EV93 gives HoSF(100) surface [P4/nmm, no. 129] (3.7 Å thick film) a magnetization M of 1.33 μ_B/atom.

LDA predicts that a sheet of NbCo2Te3 [P21/m, no. 11] (2L) has a magnetization M of 0.33 μ_B/atom.

GGA-PBEsol predicts that CsRb2Cr3Se6 [Cm, no. 8] has a magnetization M of 0.75 μ_B/atom.

r²SCAN predicts that CoPdZn2(110) surface [P4/mmm, no. 123] (6.2 Å thick film) has a magnetization M of 0.34 μ_B/atom.

LDA gives quaternary Heusler MnRhCoSn [F-43m] a magnetization M of 1.24 μ_B/atom. When it is measured, the saturation moment per atom is 1.208 μB (5 K, SQUID magnetometry).

PBEsol+U gives BaMnP2S8(11-20) surface [P-3, no. 147] (8.7 Å thick film) (remark: doubtful) a magnetization M of 0.31 μ_B/atom.

HSE12s gives Fe5Sn(010) surface [C2/m, no. 12] (8.2 Å thick film) a magnetization M of 2.55 μ_B/atom.

GGA-PBEsol predicts that the (10-11) surface of FePt4 [R-3m] (9.4 Å film) has a magnetization M of 0.68 μ_B/atom.

GGA-PBEsol gives SmTl3(111) surface [Pm-3m, no. 221] (8.2 Å thick film) a magnetization M of 1.52 μ_B/atom.

LDA gives Cr4Ru8BeSn3 [Pm-3m] (remark: not the ground state) a magnetization M of 0.39 μ_B/atom.

GGA-PBEsol gives the (10-10) surface of FeIrGa [P-62m] (10.3 Å film) a magnetization M of 1.00 μ_B/atom.

HISS gives Cr2AlC(11-20) surface [R3m, no. 160] (7.0 Å thick film) a magnetization M of 1.12 μ_B/atom.

HSE06 gives RbMoBr6 [R-3m] a magnetization M of 0.12 μ_B/atom.

r²SCAN gives HfCrP(10-10) surface [P-62m, no. 189] (5.7 Å thick film) a magnetization M of 0.55 μ_B/atom.

MGGAC gives orthorhombic perovskite SmScO3 a magnetization M of 1.00 μ_B/atom.

GGA-PBEsol gives CrMnIrSi(110) surface [F-43m, no. 216] (8.2 Å thick film) (remark: doubtful) a magnetization M of 0.28 μ_B/atom.